Computed values

Cd2B (space group P-3m1) by HSE06 → formation energy per atom 0.27 eV/atom
orthorhombic OsNb11 (space group Immm), P = 12 GPa by LDA → D(E) averaged from about 0.4 eV below to about 0.4 eV above EF 1.030 states/eV per atom
monoclinic WZr2S6 (space group C2/m) by r2SCAN+rVV10 (remark: doubtful: the cells may be in different spin or electronic states, so their differences needn't come from the stated change; without LO-TO splitting) → maximum zone-center phonon frequency (no LO-TO splitting) 357 cm-1
trigonal Al3PAs2 (space group P3m1), at the lattice parameters of Al3PSb2 by LAK → computed Eg^dir 1.541 eV
tetragonal SnZn2Se4 (space group I-42m) by PBEsol → computed electronic band gap 0.88 eV
orthorhombic Zr3Mg (space group Fmmm) by vdW-DF2 → D(E) averaged from about 0.4 eV below to about 0.4 eV above EF 1.091 states/eV per atom
monoclinic Sn2CdPbSe4 (space group C2/m) by PBEsol (remark: without LO-TO splitting) → maximum zone-center phonon frequency (no LO-TO splitting) 149 cm-1
TaN2F4 (space group P-1), -1.5% uniaxial strain along [001] by rVV10 → D(E) averaged from about 0.2 eV below to about 0.2 eV above EF 0.682 states/eV per atom
tetragonal InAu3Sb2 (space group I4/mmm) by r²SCAN → V/N 23.1 Å^3/atom
orthorhombic Ni9Fe2V (space group Immm) by MACE-MPA-0 (machine-learned potential) → formation energy per atom -0.12 eV/atom
rhombohedral CuCo3NbTa (space group R3m), (0001) in-plane biaxial strain of +3% by HSE12s → V/N 13.3 Å^3/atom
tetragonal ZnPt2Hf (space group P4/mmm) by r²SCAN → D(E) averaged from about 0.2 eV below to about 0.2 eV above EF 0.510 states/eV per atom, orientationally averaged unscreened plasma frequency 5.012 eV, basal-plane Drude plasma energy ħω_p 2.556 eV, Drude ħω_p (c-axis component) 7.892 eV, ρ0λ averaged over transport directions 12.98 10⁻¹⁶ Ω m², (ρλ)_ab 42.61 10⁻¹⁶ Ω m²
cubic perovskite SnMgO3 by PBEsol → softest optical mode frequency at q = 0 (negative if unstable) -250.0 cm-1
tetragonal SnAgNaMgS4 (space group I-4) by PBEsol → stiffness matrix element C44 15.22 GPa, maximum phonon frequency at Γ (simulation cell) 344.3 cm-1, Poisson's ratio from the Hill-averaged bulk and shear moduli 0.385, isotropic aggregate VP 4.265 km s⁻¹, vt (polycrystal) 1.845 km s⁻¹, Debye temperature from elastic wave velocities 213.8 K
CaMg2Ag2 (space group I4/mmm) by SCAN → D(E) averaged from about 0.2 eV below to about 0.2 eV above EF 0.458 states/eV per atom
La2Cu2GeAl (space group P-6m2) by PET-OMat-S (machine-learned potential) → softest optical mode frequency at q = 0 (negative if unstable) 41.23 cm-1
rhombohedral CdGaInO4 (space group R3m) by HSE06 → computed electronic band gap 2.22 eV
tetragonal Cd4MgTe5 (space group I-4) by PBEsol (remark: without LO-TO splitting) → maximum zone-center phonon frequency (no LO-TO splitting) 241 cm-1
rhombohedral AlIn2ScN4 (space group R3m), (0001) in-plane biaxial strain of -1% by PBEsol on HSE06 bands+SOC → electron mobility averaged over all directions at 300 K 302.1 cm2/V·s, average in-plane electron mobility at 300 K (strain plane) 301.6 cm2/V·s, 300 K electron mobility, perpendicular to the plane of strain 303.0 cm2/V·s, hole mobility at 300 K averaged over x, y and z 43.17 cm2/V·s, μh (strain-plane average, 300 K) 51.81 cm2/V·s, hole mobility μ⊥ at 300 K (perpendicular to the strain plane) 25.89 cm2/V·s
tetragonal Co2LaB2 (space group I4/mmm), (001) in-plane biaxial strain of -1% by r²SCAN → resistivity ρ at 300 K 21.8 μΩ·cm [experiment: unstrained Co2LaB2 (I4/mmm): resistivity = 70 μΩ cm (polycrystal, 300 K, DC four-probe)]
cubic RhMn3 (space group Pm-3m) by LDA (VWN) → D(E) averaged from about 0.2 eV below to about 0.2 eV above EF 1.475 states/eV per atom, average vF 3.138 10⁵ m/s
tetragonal Ta2AsPO10 (space group P-4m2) by r²SCAN → maximum phonon frequency at Γ (simulation cell) 1096 cm-1
CaY2SnC (space group P4/mmm) by PET-MAD-S 1.6 (machine-learned potential) (remark: without LO-TO splitting) → maximum zone-center phonon frequency (no LO-TO splitting) 433 cm-1
D022 InPd3, (110) in-plane biaxial strain of -1% by PET-OMAD-S (machine-learned potential) → V/N 15.5 Å^3/atom
triclinic Au2Rb5CsC8N8 (space group P1) by HSE06 → me* 1.25 mₑ
rhombohedral Ti2ZrB6 (space group R-3m), at the lattice parameters of Ti2GaB6 by PBEsol (remark: without LO-TO splitting) → maximum zone-center phonon frequency (no LO-TO splitting) 980 cm-1
zincblende AlP (space group F-43m), (110) in-plane biaxial strain of +1% by PBEsol → V/N 20.7 Å^3/atom
trigonal KGeO6I (space group P312), uniaxially strained by +2.4% along [1-100] by MACE-MPA-0 (machine-learned potential) → V/N 15.8 Å^3/atom
monoclinic Sn3Ge3Se2Te4 (space group Cm), P = 6 GPa by HSE06 → computed Eg^dir 0.222 eV
monoclinic SrGeAs2O8 (space group C2/m) by r2SCAN+D3(BJ)-ATM (remark: doubtful: it includes the strain energy of another functional's geometry) → formation energy per atom -1.91 eV/atom
NiIn4 (space group Pm-3m) by r2SCAN-L → V/N 25.0 Å^3/atom
hexagonal BaAs (space group P-6m2) by r²SCAN (remark: doubtful) → mh* (harmonic average over directions) 0.970 mₑ